Calculated properties

| Compound | Space group | System | expt. | Functional | Result |
|---|---|---|---|---|---|
| HgO | P3221 | Ti substituting for Hg, 1 in 12 | undoped HgO (Pnma): band gap = 2.2 eV (at an unstated temperature) | r²SCAN | calculated largest energy gap near the Fermi level 1.303 eV; calculated electronic gap between occupied and empty levels 1.303 eV |
| RbGeF$_2$Cl | P2$_1$/m | bromine-on-chlorine substitution, substitution level 1/6 | - | DD-RSH-CAM | calculated largest energy gap near the Fermi level 6.450 eV; calculated electronic gap between occupied and empty levels 6.450 eV |
| hexagonal delafossite ScCuO$_2$ | - | - | ScCuO2 (phase not stated): optical gap = 3.3 eV | GW (G0W0 from r2SCAN) | calculated largest energy gap near the Fermi level 3.476 eV; calculated electronic gap between occupied and empty levels 3.476 eV |
| HgZnO2 | I-42d | Ag substituting for Hg, 1 in 8 | - | M08-SO | calculated largest energy gap near the Fermi level 2.800 eV; calculated electronic gap between occupied and empty levels 2.800 eV; total magnetization of the cell 1 μ_B; largest atomic spin magnetic moment 0.421 μ_B |
| MgCd$_3$Hg$_3$Te$_7$ | Cm | - | - | HSE | calculated largest energy gap near the Fermi level 0.843 eV; calculated electronic gap between occupied and empty levels 0.843 eV |
| Cd$_4$SnGeO$_8$ | F$\bar{4}$3m | - | - | r2SCAN+D3(BJ) | calculated largest energy gap near the Fermi level 1.063 eV; calculated electronic gap between occupied and empty levels 1.063 eV |
| rock-salt yttrium nitride | - | fluorine-on-nitrogen substitution, substitution level 1/16 | undoped YN (Fm-3m): band gap = 1.5 eV | r2SCAN+D3(BJ) | calculated largest energy gap near the Fermi level 0.591 eV; calculated electronic gap between occupied and empty levels 0.000 eV |
| KHClI | Pm | neutral chlorine vacancy, supercell of 32 atoms | - | r2SCAN+D3(BJ) | calculated largest energy gap near the Fermi level 2.450 eV; calculated electronic gap between occupied and empty levels 2.450 eV |
| Ba2NH | P-3m1 | C substituting for N, 1 in 9 | - | HSE | calculated largest energy gap near the Fermi level 0.673 eV; calculated electronic gap between occupied and empty levels 0.606 eV; total magnetization of the cell 1 μ_B; largest atomic spin magnetic moment 0.378 μ_B |
| chromium thiophosphate | C2/m | germanium-on-phosphorus substitution, substitution level 1/6 | undoped CrPS4 (C2/m): optical gap = 1.4 eV (optical absorption edge) | DD-RSH-CAM | calculated largest energy gap near the Fermi level 1.592 eV; total magnetization of the cell 17 μ_B; largest atomic spin magnetic moment 3.014 μ_B |
| chalcopyrite magnesium germanium arsenide | - | silver-on-magnesium substitution, substitution level 1/10 | - | HSE | calculated largest energy gap near the Fermi level 1.163 eV; calculated electronic gap between occupied and empty levels 0.000 eV |
| Mg4Zn4S5Te3 | P3m1 | neutral Te interstitial, 64-atom cell | - | HISS | calculated largest energy gap near the Fermi level 1.540 eV; calculated electronic gap between occupied and empty levels 1.540 eV |
| Ga3P2As | Cc | neutral As-on-Ga antisite (site 2 of 3), 36-atom cell | - | GGA-PBEsol | calculated largest energy gap near the Fermi level 0.310 eV; calculated electronic gap between occupied and empty levels 0.261 eV |
| SnGeS$_2$Se$_2$ | P2$_1$/m | - | - | r²SCAN | calculated largest energy gap near the Fermi level 0.685 eV; calculated electronic gap between occupied and empty levels 0.685 eV |
| nickel tantalate | P4$_2$/mnm | - | ordered moment = 1.6 μB (for Ni, 1.5 K, neutron powder diffraction) | B3PW91 | calculated largest energy gap near the Fermi level 4.331 eV; calculated electronic gap between occupied and empty levels 4.331 eV; largest atomic spin magnetic moment 1.708 μ_B |
| GaAl$_4$N$_5$ | Cm | - | - | r²SCAN | calculated largest energy gap near the Fermi level 3.852 eV; calculated electronic gap between occupied and empty levels 3.852 eV |